First-principles data

formula & space group & system & theory & result & experiment \\
\hline
NbZrTi2Si4 & Pmmm & +0.8% uniaxial strain along [001] & GGA-PBEsol & lattice constant a 3.616 Å; lattice constant b 4.442 Å; lattice constant c 7.645 Å; density 5.303 g/cm³; mean distance to the nearest neighbour 2.600 Å; shortest distance from Nb to its first shell of neighbours 2.684 Å & - \\
YCBr & - & sheet & GGA-PBE & lattice constant a 3.793 Å; lattice constant b 7.037 Å; mean distance to the nearest neighbour 2.184 Å; height between the outermost atoms 6.667 Å & - \\
Ga1 Pb1 & I-4m2 & - & GGA-PBE & lattice constant a 5.722 Å; lattice constant c 3.230 Å; density 8.698 g/cm³; mean distance to the nearest neighbour 2.973 Å & - \\
Co9 Ta2 Ti1 & P-3m1 & -1.2% uniaxial strain along [0001] & GGA-PBE & lattice constant a 5.126 Å; lattice constant c 6.182 Å; density 11.10 g/cm³; mean distance to the nearest neighbour 2.523 Å; shortest distance from Ti to its first shell of neighbours 2.515 Å; longest distance from Ti to its first shell of neighbours 2.563 Å & - \\
ThFe4Al8 & I4/mmm & +0.75% uniaxial strain along [110] & GGA-PBEsol & lattice constant a 8.734 Å; lattice constant c 4.983 Å; density 5.865 g/cm³; mean distance to the nearest neighbour 2.586 Å; shortest distance from Fe to its first shell of neighbours 2.491 Å; longest distance from Fe to its first shell of neighbours 2.658 Å & - \\
I10 Ni1 Y6 & P-1 & -0.75% uniaxial strain along [001] & GGA-PBEsol & lattice constant a 7.502 Å; lattice constant b 9.422 Å; lattice constant c 9.367 Å; density 5.167 g/cm³; mean distance to the nearest neighbour 2.889 Å; shortest distance from Y to its first shell of neighbours 2.610 Å & I10 Ni1 Y6 (P-1): a = 7.57 Å (single crystal, 293 K, single-crystal X-ray diffraction, on the paper's own axes) \\
Au1 Cu1 Sn2 & P-31m & - & GGA-PBEsol & lattice constant a 7.355 Å; lattice constant c 5.239 Å; density 10.11 g/cm³; mean distance to the nearest neighbour 2.683 Å & - \\
Br2 Cu2 S1 & Pmmm & - & rev-vdW-DF2 & lattice constant a 3.668 Å; lattice constant b 3.723 Å; lattice constant c 9.173 Å; density 4.228 g/cm³; mean distance to the nearest neighbour 2.306 Å & - \\
Cu1 F1 In1 N1 & R3m & - & PBE+D3(BJ) & lattice constant a 3.370 Å; lattice constant c 15.84 Å; density 6.758 g/cm³; mean distance to the nearest neighbour 2.255 Å & - \\
O6 Os1 Tc1 & P4/mmm & at 16 GPa & GGA-PBEsol & lattice constant a 5.167 Å; lattice constant c 3.648 Å; density 6.551 g/cm³; mean distance to the nearest neighbour 1.824 Å; shortest distance from Os to its first shell of neighbours 1.824 Å; change in volume -5.609 % & - \\
BaAu2PbO4 & C2/m & -0.75% biaxial strain in the (001) plane & GGA-PBE & lattice constant a 12.34 Å; lattice constant b 3.777 Å; lattice constant c 6.981 Å; density 8.297 g/cm³; mean distance to the nearest neighbour 2.103 Å; shortest distance from Ba to its first shell of neighbours 2.643 Å & - \\
TmVO$_{4}$ (thulium vanadate) & I4$_{1}$/amd & - & GGA-PBE & lattice constant a 7.156 Å; lattice constant c 6.288 Å; density 5.856 g/cm³; mean distance to the nearest neighbour 1.819 Å; shortest distance from O to its first shell of neighbours 1.723 Å; longest distance from O to its first shell of neighbours 1.723 Å & a = 7.014, c = 6.223 Å (tetragonal) \\